Simulation summary

[GGA-PBEsol] TiPtSi (space group F-43m): highest zone-centre vibration of the computed cell = 368.3 cm⁻¹
[r2SCAN meta-GGA] marshite (copper(I) iodide), (110) face, d_slab = 10.6 Å: mean distance to the nearest neighbour = 2.553 Å, distance between the film's outermost nuclei = 8.817 Å, shortest distance between two atoms = 2.524 Å
[WC] ordered CdSe0.5Te0.5 (space group P4/nmm), (100) face, d_slab = 8.3 Å (remark: doubtful: it includes the strain energy of another functional's geometry): surface energy = 0.3 J/m²
[GGA-PBE] NiRe3, (0001)-oriented slab, ≈9 Å thick, Ni → Pt substitution at the outermost Ni sites: density of states within about 0.2 eV of the Fermi level = 0.592 states/eV per atom
[DFT-LDA] ThCr2Si2-type Co2SrP2, (101) face, d_slab = 3.5 Å (remark: doubtful): density of states within about 0.2 eV of the Fermi level = 0.897 states/eV per atom, spin polarisation near the Fermi level = -19.44 %
[GFN1-xTB (tight binding)] ordered Si0.5Ge0.5 (space group P3m1): computed widest gap near the Fermi level = 0.209 eV, computed gap between filled and empty levels = 0.209 eV [observed: Si0.5Ge0.5 (alloy, amorphous): optical gap = 1.43 eV (film, hydrogenated a-Si,Ge:H, about 50 at.% Ge, magnetron sputtered, Tauc plot)]
[GGA-PBE] CoCu (space group C2/m), (100) surface, 8.2 Å film: work function = 4.9 eV
[GGA-PBEsol] CsKMnH6 (space group F-43m): largest spin moment on one atom = 3.062 μB
[DFT-LDA] Y6GaB2Pb (space group P4/mmm): computed band gap = 0.0 eV
[HSE06 hybrid DFT] PtSnS4 (space group P2/m), nanosheet, 2-layer-thick film: computed smallest direct gap = 2.276 eV
[GGA-PBEsol] CuCdHf2O6 (space group R3) (remark: doubtful): net moment = 0.1 μB per atom
[r2SCAN meta-GGA] ZrHfCO (space group R3m): density of states within about 0.4 eV of the Fermi level = 0.278 states/eV per atom
[HSE06@PBE] zinc-blende magnesium selenide: computed band gap = 3.6 eV [observed: band gap = 4.05 eV (zinc blende, 300 K)]
[GGA-PBE] tantalum diselenide (space group P6_3/mmc), nanosheet, 2-layer-thick film: work function = 5.5 eV [observed: TaSe2 (P63/mmc): work function = 5.5 eV (film, 4 layers, in-situ ultraviolet photoemission)]
[GGA-PBEsol] bismuth arsenide (space group R3m), (11-20) face, d_slab = 4.2 Å (remark: doubtful: this method may have relaxed the cell to another structure than the given one): surface energy = 0.4 J/m²
[PET-MAD-S 1.6 (machine-learned potential)] ordered Zr0.5Ti0.5Si (space group P2_1/m), neutral zirconium-site vacancy, 32-atom supercell, referenced to the pure elements: defect formation energy = 3.7 eV
[PET-MAD-S 1.6+D3(BJ) (machine-learned potential)] ZrSSe (space group P3m1), nanosheet, 3-layer-thick film: cleavage energy = 0.3 J/m²
[r²SCAN+rVV10] tetragonal FeTe (space group P4/nmm), sheet, 1 layer (remark: doubtful): work function = 4.8 eV [observed: FeTe (P4/nmm): work function = 4.43 eV (film, 10 layers, (001) face, UPS)]
[PBE0@PBE] germanium dioxide, (101)-oriented slab, ~7 Å thick: electron affinity = 5.7 eV
[HSE06@PBE] alpha-cristobalite SiO2 (space group P41212), (001) surface, 10.6 Å film: electron affinity = 3.9 eV [observed: SiO2 (phase not stated): electron affinity = 0.9 eV]
[PBEsol+D3(BJ)] rhombohedral Bi2Se3 (space group R-3m) (remark: doubtful: the gap is so narrow that the bands may be crossed or inverted): computed smallest direct gap = 0.057 eV [observed: band gap = 0.27 eV (tetradymite, 298 K)]
[GGA-PBE] Sn3S4Se2, phosphorus-for-sulfur substitution (site 2 of 4) in a sheet, 1 out of 12 (remark: doubtful: it includes the strain energy of another functional's geometry): substitution energy = 2.0 eV
[GGA-PBEsol] Ag2ClBr (space group R-3m), (11-20) surface, 3.9 Å film: ionization potential = 6.0 eV
[GGA-PBE] ordered SrSe0.25S0.75 (space group Pm-3m): bulk modulus = 47 GPa
[MEAM (force field)] Ni2Pd (space group I4/mmm), (101) face, d_slab = 10.3 Å: surface energy = 1.8 J/m²
[GGA-PBEsol] Ti2ScLuO7 (space group C2), vanadium-for-titanium substitution, dopant: V, 16.7%: net spin moment of the cell = 0.999 μB, largest spin moment on one atom = 0.832 μB
[PBE+D3(BJ)] antifluorite K2O (space group Fm-3m), (110) surface, 6.7 Å film: electron affinity = 1.6 eV
[GGA-PBEsol] PtTiSi2 (space group Pm), neutral silicon-site vacancy (site 1 of 8), 32 atoms/cell: density of states within about 0.4 eV of the Fermi level = 0.659 states/eV per atom
[GGA-PBEsol] Ca2AsCl (space group P3m1), neutral chlorine-site vacancy, (0001) biaxial strain ε = +1.5% (indexed on the ordered crystal's axes), 36 atoms per cell (remark: doubtful): net spin moment of the cell = 1 μB
[GGA-PBEsol] ordered W0.5Mo0.5O3 (space group P4mm): energy of formation = -2.1 eV per atom
[GGA-PBE] Sn3Se2Te (space group P-3m1), (11-20) face, d_slab = 6.5 Å: surface energy = 0.4 J/m²
[PET-MAD-S 1.6 (machine-learned potential)] ZnHgSeTe (space group R3m): volume = 29 Å³ per atom